Simulation summary

## GeGa2Te4 [R-3m]
r²SCAN+D3(BJ) results
atomic volume: 27 Å^3/atom

## ordered AlAs0.5Sb0.5 [R3m]
PET-MAD-S 1.6 (machine-learned potential) results
remark: without LO-TO splitting
maximum zone-center phonon frequency (no LO-TO splitting): 351 cm^-1

## Cd3SSeTe [P3m1]
DFT-PBEsol results
atomic volume: 29 Å^3/atom

## lithium bismuthate [C2/m]
mBJ results
theoretical direct gap Eg,dir: 2.284 eV
experiment: LiBiO3 (Pccn): optical gap 1.8 eV (diffuse reflectance)

## CoNd2O4 [Fmmm]
DFT-PBEsol results
remark: not the ground state
magnetic moment per atom: 0.0 μB per atom

## Cu3AsSe3S [R3m]
revPBE results
atomic volume: 22 Å^3/atom

## palladium ditelluride, isolated sheet, +2% biaxial strain in its plane
DFT-r2SCAN results
orientationally averaged effective hole mass (harmonic average): 0.906 m_0
strain energy: 6.384 meV/atom
mean in-plane stress (σxx + σyy)/2 (negative in compression): 0.797 N/m

## α-bismuth ferrite, +1% uniaxial strain along [11-20], other dimensions held
MACE-MPA-0 (machine-learned potential) results
remark: not the ground state
strain energy: 0.840 meV/atom
stress along the uniaxial loading direction (positive for tension): 2.031 GPa

## MoReTa2Se8 [P3m1]
PBE+D3(BJ) results
DOS near EF (about ±0.4 eV): 0.524 states/eV per atom
spin polarisation of the electronic states near the Fermi level: 7.19 %
largest atomic spin magnetic moment: 0.424 μB

## CoCd2MgO4 [P3m1]
SevenNet-0 (machine-learned potential) results
remark: not the ground state
min. optical phonon freq. at Γ (imag. as negative): 39.19 cm^-1

## cubic cesium lead fluoride
MACE-MPA-0 (machine-learned potential) results
atomic volume: 24 Å^3/atom
experiment: volume 22.12 Å³/atom (diffraction)

## In4O4SSe [Pmmm], +2% biaxial strain in the (001) plane
DFT-PBEsol results
remark: doubtful
DOS near EF (about ±0.2 eV): 0.029 states/eV per atom
strain energy: 8.026 meV/atom

## Fe4TiLaSi4 [C2/m], -1.5% uniaxial strain along [010]
PET-OMat-S (machine-learned potential) results
strain energy: 1.511 meV/atom
stress along the uniaxial loading direction (positive for tension): -2.149 GPa

## RuMo [P4/mmm]
MACE-MPA-0 (machine-learned potential) results
atomic volume: 15 Å^3/atom

## ordered Mg0.2Zn0.8O [R-3m]
DFT-PBEsol results
formation enthalpy: -1.8 eV/atom

## TaSiC2 [P6_3mc]
DFT-PBEsol results
atomic volume: 12 Å^3/atom

## SnHfSi2O8 [Immm]
DFT-PBEsol results
orientationally averaged effective hole mass (harmonic average): 1.533 m_0

## SnSi5C6 [Cm]
GFN1-xTB (tight binding) results
bulk modulus B0: 195 GPa

## monoclinic AlGaO3, -0.75% biaxial strain in the (001) plane
DFT-PBEsol results
strain energy: 1.514 meV/atom

## ordered W0.5Mo0.5N [P-6m2], -1% biaxial strain in the (0001) plane
PET-MAD-S 1.6 (machine-learned potential) results
strain energy: 3.294 meV/atom
mean biaxial stress (tension positive): -5.511 GPa

## Hg3Mg3As2P [P-6]
PET-OMat-S (machine-learned potential) results
min. optical phonon freq. at Γ (imag. as negative): 31.77 cm^-1

## ordered In0.5Ga0.5N [P3m1]
GFN1-xTB (tight binding) results
min. optical phonon freq. at Γ (imag. as negative): 78.76 cm^-1

## platinum disulfide [P-3m1], -1.6% biaxial strain in the (0001) plane
PBE+D3(BJ) results
theoretical direct gap Eg,dir: 0.669 eV

## TaNbCo6 [Fm-3m]
revTPSS results
atomic volume: 12 Å^3/atom

## Na6LiAuS4 [C2/m]
PBE0 results
theoretical bandgap: 4.3 eV

## Al2NP [P3m1], +2% biaxial strain in the (11-20) plane
DFT-PBE results
remark: without LO-TO splitting
maximum zone-center phonon frequency (no LO-TO splitting): 607 cm^-1

## MoSnS4 [P-6m2], +3% uniaxial strain along [0001]
HSE06@PBE results
theoretical bandgap: 0.4 eV

## ordered Sc0.5Al0.5N [P4/mmm], -1.6% biaxial strain in the (110) plane
DFT-r2SCAN results
atomic volume: 10 Å^3/atom

## HfZrGe2O8 [P2], +0.5% biaxial strain in the (100) plane
WC results
theoretical direct gap Eg,dir: 3.601 eV

## B2 NiAl [Pm-3m], +1.6% biaxial strain in the (110) plane, other dimensions held
EAM (force field) results
remark: without LO-TO splitting
maximum zone-center phonon frequency (no LO-TO splitting): 315 cm^-1

## TiRbSSe [Pmm2]
DFT-PBE results
DOS near EF (about ±0.2 eV): 0.614 states/eV per atom
average Fermi velocity: 1.132 10⁵ m/s
spin polarisation of the electronic states near the Fermi level: 99.75 %
largest atomic spin magnetic moment: 0.993 μB

## TiSSe [P3m1]
PBE+D3(BJ) results
min. optical phonon freq. at Γ (imag. as negative): 133.9 cm^-1